DFT results

crystal  symmetry  case  functional  remark  computed band gap [eV]  lab value
FePO₃  R3m, #160  -  mBJ  -  1.7  -
Pb2WMoO8  I-4  +1.5% biaxial strain in the (100) plane  optB88-vdW  -  3.0  -
3C-SiC  F-43m  at 4 GPa  B3PW91  -  2.8  SiC (β, sphalerite, F-43m) at ambient pressure: band gap 2.3 eV (298 K)
CdHgSeTe  P3m1, #156  -2% (0001) biaxial strain  PBE+D3(BJ)  -  0.0  -
ScIn₂GaN₄ (scandium indium gallium nitride)  Cmmm, #65  -  DFT-PBE  -  0.5  -
zinc blende ZnO  -  -  GLLB-SC  -  2.1  band gap 3.27 eV (zinc blende)
Ti₂YScO₆ (titanium yttrium scandium oxide)  P3m1, #156  under 4.5 GPa  SCAN  -  0.0  -
Ge₇Si  Cmm2, #35  biaxially strained by +2% in the (001) plane, cell otherwise fixed  DFT-r2SCAN  doubtful: the gap is so narrow that the bands may be crossed or inverted  0.1  -
intermetallic AgMo₃  Cmmm, #65  -  DFT-PBE  -  0.0  -
ZrTi₅N₄O₆  Cm, #8  biaxially strained by +1% in the (001) plane, cell otherwise fixed  PBEsol+U  -  2.2  -
wurtzite AlSb  P6₃mc, #186  -  HSE06@PBE  -  1.5  AlSb (phase not stated): band gap 1.6 eV (indirect, approximate absorption edge, optical absorption)
BaB₆ (barium boride)  Pm3̄m, #221  -  LAK  -  0.3  -
Ca₆SiGeO₂  Imm2, #44  under uniaxial strain of +0.8% in the [100] direction  DFT-PBE  doubtful: the gap is so narrow that the bands may be crossed or inverted  0.1  unstrained Ca6SiGeO2 (alloy, Pnma): band gap 0.84 eV (diffuse reflectance)
HfTi₃Si₄ (hafnium titanium silicide)  Pm, #6  -1% (001) biaxial strain  DFT (LDA)  -  0.0  -
AlN  P63/mmc  started as NiAs type  LDA (VWN)  -  4.8  AlN (wurtzite, P63mc): band gap 6.2 eV (298 K)
YGdV₂O₆ (yttrium gadolinium vanadium oxide)  P4/mmm, #123  in the LaGdV₂O₆ lattice  DFT-PBE  -  0.0  -
Ge₂HfSnO₆  I4mm, #107  under 6 GPa  HSE06@PBE  -  2.6  -
ScGaO₃ (scandium gallium oxide)  R3c, #161  in the ScAlO₃ lattice  DFT-PBE  -  4.5  -
Ba₂BiNbO₆ (barium bismuth niobium oxide)  Fm3̄m, #225  -  DFT-PBE  -  2.2  Ba2BiNbO6 (double perovskite, R-3): band gap 2.8 eV (film, 300 K, UV-vis-NIR absorption)
Mo₂SSe₃  -  two-dimensional crystal, +3% uniaxial strain along the shortest lattice vector, other dimensions fixed  HSE06@PBE  -  2.0  -
intermetallic LiMgNdHg  F4̄3m, #216  -  DFT-PBE  not the ground state  0.0  -
Hf₂Zr₂C₃N  R3m, #160  under uniaxial strain of +2% in the [0001] direction  SCAN  -  0.0  -
PdSe₂ (palladium selenide)  P6₃/mmc, #194  under 3 GPa  DFT-PBE  -  0.0  PdSe2 (Pbca) at ambient pressure: band gap 0.4 eV (thermal gap)
Lu₂Mn₂O₇ (lutetium manganese oxide)  Fd3̄m, #227  -  HSE03  -  2.6  -
Sr₂RuSnO₆ (strontium ruthenium tin oxide)  P4/mmm, #123  under 5 GPa  DFT-HSE06  -  0.0  -
Mg₃Zn₅O₈ (magnesium zinc oxide)  Pm, #6  +2% [001] uniaxial strain, lateral dimensions fixed  HSE06@PBE  -  3.3  -
CaPbRu₂O₆ (calcium lead ruthenium oxide)  I4̄2m, #121  in the SrPbRu₂O₆ lattice  DFT (LDA)  -  0.0  -
intermetallic HfTi₃  P6̄m2, #187  -  DFT (LDA)  -  0.0  -
SnPd₄Te₅Se₅  P3m1, #156  -2.25% [11̄00] uniaxial strain, lateral dimensions fixed  DFT (LDA)  -  0.0  -
PbGeF₈  C2/m, #12  -  PBE0  -  4.6  -
CsAuBr₂Cl  Cm, #8  +2% (100) biaxial strain  HSE06@PBE  -  0.9  -
CdZnSSe  R3m, #160  -  PBE0  -  2.5  Cd0.5Zn0.5S0.5Se0.5 (wurtzite, P63mc): band gap 2.45 eV (film, 300 K, optical transmission)